Calculated properties

Task: estimate the DFT-PBEsol result for 4H-germanium (+1.2% biaxial strain parallel to (11-20)) (remark: without LO-TO splitting).
Answer: highest phonon wavenumber at q = 0 (without LO–TO splitting) 279 cm-1
Experimentally, Ge (Fd-3m) has a highest zone-centre phonon of 300 cm⁻¹ (at room temperature, by Raman spectroscopy, on intrinsic Ge).

Task: estimate the PET-OMAD-S (machine-learned potential) result for CdZnPb2Bi4 (I-4).
Answer: G_VRH 8.86 GPa, E_Hill 24.49 GPa, elastic stiffness c11 39.57 GPa, elastic stiffness c12 31.45 GPa, elastic stiffness c13 31.07 GPa and elastic stiffness c33 45.15 GPa

Q: What does DFT-r2SCAN give for SrC₂N₂Se₂ (C2/c) (remark: doubtful)?
A: The hole effective mass (harmonic mean over directions) is 1.851 m₀.

Q: What does DFT-HSE06 give for tantalum selenide (Ta₃Se) (Pm-3n) (remark: without LO-TO splitting)?
A: The highest phonon wavenumber at q = 0 (without LO–TO splitting) is 247 cm-1.

Task: estimate the PBEsol+D3 result for beta-mercury(II) sulfide (uniaxial [001] strain of +1%, laterally clamped).
Answer: strain energy per atom 0.582 meV/atom and tension-positive uniaxial stress 0.765 GPa

Task: estimate the Stillinger-Weber (force field) result for Hg₄Se₃Te (Cm).
Answer: K0 49 GPa

Task: estimate the DFT-PBEsol result for BiLa₆AsO₁₂ (R-3).
Answer: K0 120 GPa

Task: estimate the DFT-r2SCAN result for intermetallic Sc₃Ag₂Zn (P4/mmm).
Answer: formation energy per atom -0.33 eV per atom

Task: estimate the PET-OMAD-S (machine-learned potential) result for copper silicide (Cu₇Si) (Fm-3m).
Answer: lowest optical phonon frequency at Γ (imaginary shown as negative) 90.39 cm-1

Q: What does PET-OMat-S (machine-learned potential) give for niobium tantalum titanium silicide (Nb₄Ta₃TiSi₄) (C2/m)?
A: The formation energy per atom is -0.50 eV per atom.

Q: What does PET-MAD-S 1.6 (machine-learned potential) give for Zn₅STe₄ (R3m) (remark: without LO-TO splitting)?
A: The highest phonon wavenumber at q = 0 (without LO–TO splitting) is 305 cm-1.

Task: estimate the DFT-PBEsol result for intermetallic NiAgCu₃ (Imm2).
Answer: average volume per atom 12.2 A^3/atom